Computed values

r2SCAN run on SbAs₂ in P3̄m1, No. 164 finished: volume = 25.6 Å³/atom
r2SCAN+rVV10 run on BeNaN in Pnma, No. 62 finished: volume = 11.7 Å³/atom
r2SCAN run on ZnNiCsP₄ in I4̄m2, No. 119 finished: volume = 19.6 Å³/atom
r2SCAN run on Ru₂Pb₂O₇ in P2/c, No. 13 finished: volume = 16.8 Å³/atom
r2SCAN run on ScEuLaO₄ in I4mm, No. 107 finished: volume = 14.5 Å³/atom
PBE run on NdTaON2 in Pnma finished: volume = 13.1 Å³/atom
r2SCAN+U run on Mn₂F₅ in P4/n, No. 85 finished: volume = 13.4 Å³/atom
r2SCAN run on VMn₂F₆ in C2/m, No. 12 finished: volume = 12.8 Å³/atom
r2SCAN run on CrNa₂F₆ in P4₂/mnm, No. 136 finished: volume = 13.1 Å³/atom
r2SCAN run on TaAg₂CsTe₄ in P2, No. 3 finished: volume = 40.6 Å³/atom
r2SCAN run on YHfB8 in Cmmm finished: volume = 9.6 Å³/atom
vdW-DF-cx run on Ca₂SrSe₂S in I4mm, No. 107 finished: volume = 26.1 Å³/atom
PBE run on hexagonal dicobalt phosphide finished: volume = 10.7 Å³/atom; vs experimental value: Co2P (Pnma): volume 10.92 Å³/atom (diffraction)
r2SCAN+rVV10 run on BiYO₂Br₂ in P4/nmm, No. 129 finished: volume = 20.5 Å³/atom
r2SCAN+rVV10 run on Mn₃Cu₄Sr₈O₂₀ in P4/mmm, No. 123 finished: volume = 12.5 Å³/atom
r2SCAN run on Al₂Hf in Fd3̄m, No. 227 finished: volume = 17.1 Å³/atom
r2SCAN run on BiBa₂F in Pnma, No. 62 finished: volume = 35.5 Å³/atom
r2SCAN+rVV10 run on InRbSb₂ in I4̄2d, No. 122 finished: volume = 38.3 Å³/atom
r2SCAN+U run on MnBF₅ in C2/c, No. 15 finished: volume = 14.0 Å³/atom
r2SCAN+U run on Ti₃Li₄O₈ in F222, No. 22 finished: volume = 9.4 Å³/atom
r2SCAN run on FeMn₃Ba₂As₄ in P4₂/mcm, No. 132 finished: volume = 22.9 Å³/atom
r2SCAN run on gallium tantalate in Cmmm, No. 65 finished: volume = 10.9 Å³/atom
r2SCAN run on Co₂SrS₂ in I4/mmm, No. 139 finished: volume = 17.0 Å³/atom
r2SCAN run on NaMgBi in Cmc21 finished: volume = 27.9 Å³/atom
PBE run on Ti3B2N2 in R-3m finished: volume = 9.2 Å³/atom
r2SCAN run on NiPdF4 in P21/c finished: volume = 11.3 Å³/atom
r2SCAN run on Fe₂Y₃Si₃ in Cmcm, No. 63 finished: volume = 18.9 Å³/atom
PBE run on tetratantalum hafnium pentacarbide in I4/m, No. 87 finished: volume = 11.4 Å³/atom
PBE run on NiAs-type SnIr in P6₃/mmc, No. 194 finished: volume = 19.9 Å³/atom; vs experimental value: volume 19.05 Å³/atom (diffraction)
r2SCAN+U run on yttrium chromate(VI) in P1, No. 1 finished: volume = 18.2 Å³/atom
r2SCAN+U run on CdNi2O3 in P-3m1 finished: volume = 10.3 Å³/atom
r2SCAN+rVV10 run on GdYS3 in Cmcm finished: volume = 22.9 Å³/atom